Simulation summary

ScIn₄AlN₆ (scandium indium aluminum nitride) [#8], uniaxial [100] strain of -1% | PET-MAD-S 1.6 (machine-learned potential) | cell volume per atom 14 Å³/atom
V2Ta3C5 [C2/m] | PET-MAD-S 1.6 (machine-learned potential) | cell volume per atom 10 Å³/atom
Li₂W₂O₇ (lithium ditungstate) [#2], +2% equibiaxial strain in (001) | DFT-PBEsol | cell volume per atom 13 Å³/atom [experiment: unstrained Li2W2O7 (P-1): volume 12.26 Å³/atom (diffraction)]
cubic germanium(II) telluride [#225] | rev-vdW-DF2 | cell volume per atom 28 Å³/atom [experiment: volume 26.81 Å³/atom (diffraction)]
TaNb₅N₆ (tantalum niobium nitride) [#189], -1.6% equibiaxial strain in (0001) | DFT-PBEsol | cell volume per atom 10 Å³/atom
Cr-Fe-Ir compound Cr₃Fe₃Ir₂ [#187] | r²SCAN+rVV10 | cell volume per atom 11 Å³/atom
D022 tantalum trialuminide [#139], uniaxial [001] strain of -1% | EAM (force field) | cell volume per atom 17 Å³/atom [experiment: unstrained TaAl3 (I4/mmm): volume 15.75 Å³/atom (293 K, diffraction)]
Ba₄ZrTiSn₂O₁₂ [#139] | DFT-PBEsol | cell volume per atom 14 Å³/atom
La₂O₃ (lanthanum sesquioxide) [#191], -2% equibiaxial strain in (0001) | DFT-PBEsol | cell volume per atom 22 Å³/atom [experiment: unstrained La2O3 (Ia-3): volume 18.62 Å³/atom (diffraction)]
Ag₂CoSnO₄ (silver cobalt tin oxide) [#12], opposite spins on successive (010) layers | DFT-PBE | cell volume per atom 14 Å³/atom
ordered Ta₀.₅Nb₀.₅N [#25], under 3 GPa pressure | MACE-MPA-0 (machine-learned potential) | cell volume per atom 11 Å³/atom
CsCl-type caesium auride [#221], uniaxial [001] strain of -1.2% | DFT-PBE | cell volume per atom 42 Å³/atom [experiment: unstrained CsAu (Pm-3m): volume 38.71 Å³/atom (diffraction)]
PbHg₆S₇ (lead mercury sulfide) [#160] | PET-OMat-S (machine-learned potential) | cell volume per atom 28 Å³/atom
InS [I4/mcm], -0.75% uniaxial strain along [110] | DFT (LDA) | cell volume per atom 23 Å³/atom [experiment: unstrained InS (Pnnm): volume 23.29 Å³/atom (diffraction)]
MgTaInC (magnesium tantalum indium carbide) [#187] | DFT-r2SCAN | cell volume per atom 16 Å³/atom
ZrTaNb4N6 [C2/m] | DFT-PBEsol | cell volume per atom 11 Å³/atom